* Ba4HfZrTi2O12 (space group Amm2), +1% biaxial strain in the (100) plane: PBE unit-cell parameter a 8.115 Å, unit-cell parameter b 8.347 Å, lattice parameter c 8.500 Å, density ρ 6.383 g cm⁻³, nearest-neighbor distance averaged over all atoms 2.153 Å, distance from zirconium to the closest atom in its first coordination shell 2.092 Å
* tetragonal CuMnAs, biaxial ε_∥ = +3%, (001) plane: PBE magnetic moment per atom 0.00 μ_B/atom
* N2 O1 Ti2 (space group No. 36), ε_[001] = -3%, uniaxial: SevenNet-0 (machine-learned potential) strain-induced change in total energy 2.464 meV per atom, uniaxial stress (tension positive) -1.472 GPa
* indium monosulfide, nanosheet, under an in-plane biaxial strain of +1.5%: PBEsol nearest-neighbor distance averaged over all atoms 2.531 Å, height difference Δz between the highest and lowest atoms 5.093 Å, distance from sulfur to the closest atom in its first coordination shell 2.531 Å, maximum first-shell S–neighbour separation r_max 2.531 Å
* Sc2GaN3 (space group I4/mmm), -3.6% uniaxial strain along [001]: PET-OMat-S (machine-learned potential) frequency of the lowest Γ-point optical mode (negative values denote imaginary frequencies) -125.5 cm-1
* iridium disulfide (space group No. 205): PBE average DOS within approximately ±0.4 eV of the Fermi level 0.662 states/eV per atom
* MnFe (space group Pm-3m): WC bulk elastic modulus 257 GPa
* Cu1 Li1 S3 Zr1 (space group No. 63), +2.25% (001) biaxial strain, out-of-plane dimension fixed: PBE strain-induced change in total energy 5.937 meV per atom, direction-averaged in-plane stress σ_ip (positive for tension) 2.307 GPa
* Mg1 O2 Zn1 (space group No. 123), biaxial ε_∥ = +1.5%, (001) plane: PBE0@PBE theoretical band gap E_g 4.03 eV [measured: Mg0.5Zn0.5O (alloy): band gap 4.5 eV (film)]
* Mo1 Se2 Te2 W1 (space group No. 187), +1.5% (0001) biaxial strain, out-of-plane dimension fixed: GW (G0W0@PBE) (remark: doubtful: the step to a band edge, which was taken from another method's bands, may not hold here) theoretical band gap E_g 0.73 eV
* Br1 Cl1 K2 (space group No. 166), biaxial ε_∥ = +1.5%, (0001) plane: PBE frequency of the lowest Γ-point optical mode (negative values denote imaginary frequencies) 77.10 cm-1
* Cu1 F1 I2 V1 (space group No. 10): PBEsol formation energy from the elements -0.76 eV/atom
* wurtzite CdTe (space group P63mc): WC theoretical band gap E_g 0.83 eV [measured: CdTe (P63mc): band gap 1.47 eV (film, UV-Vis absorption)]
* Ge1 O4 Ti1 (space group No. 31): AM05 (remark: doubtful: it includes the strain energy of another functional's geometry) formation energy from the elements -2.33 eV/atom
* Co3PtSi8 (space group C2/m), on the lattice of Co3NiSi8: r2SCAN theoretical band gap E_g 0.00 eV
* S3 Se7 Sn5 (space group No. 156): SevenNet-0+D3(BJ) (machine-learned potential) V/N 23.8 Å³/atom
* Ge1 Hf2 O6 (space group No. 21): PBE theoretical minimum direct band gap 4.460 eV
* B4 Fe7 Ni1 (space group No. 35): PET-OMat-S (machine-learned potential) frequency of the lowest Γ-point optical mode (negative values denote imaginary frequencies) 94.15 cm-1
* Ge1 Si5 W3 (space group No. 42), pressure: 5 GPa: PBE theoretical band gap E_g 0.00 eV
* B1 Ga1 In1 N3 (space group No. 8): MACE-MPA-0 (machine-learned potential) frequency of the lowest Γ-point optical mode (negative values denote imaginary frequencies) -322.5 cm-1
* Sn2Si3Ge5 (space group C2), -1% uniaxial strain along [100]: PBEsol unit-cell parameter a 12.69 Å, unit-cell parameter b 5.780 Å, lattice parameter c 9.016 Å, density ρ 4.806 g cm⁻³, nearest-neighbor distance averaged over all atoms 2.441 Å, distance from tin to the closest atom in its first coordination shell 2.612 Å
* Ge2 N8 Si1 Sn3 (space group No. 6), +2% (001) biaxial strain, out-of-plane dimension fixed: r2SCAN (remark: doubtful) strain-induced change in total energy 11.79 meV per atom
* Pb2 Se1 Te1 (space group No. 166): PBE0@PBE theoretical minimum direct band gap 1.339 eV [measured: PbSe0.5Te0.5 (alloy, Fm-3m): band gap 0.3 eV (300 K, optical gap)]
* Ga1 In1 Te4 Zn1 (space group No. 5): PET-OMat-S (machine-learned potential) (remark: without LO-TO splitting) maximum zone-center phonon frequency (no LO-TO splitting) 198 cm-1